How well do first-principles methods describe Ag2ReCl6 (R-3)?

Volume
- calculated, rev-vdW-DF2: 22.75 Å³/atom
- calculated, HSE06+D3: 22.55 Å³/atom
- calculated, r2SCAN+rVV10: 22.5 Å³/atom
- measured: 23.19 Å³/atom (293 K, diffraction)

Lattice constant a
- calculated, rev-vdW-DF2: 6.509 Å
- measured: 6.573 Å (293 K, diffraction)

Lattice constant c
- calculated, rev-vdW-DF2: 16.74 Å
- measured: 16.731 Å (293 K, diffraction)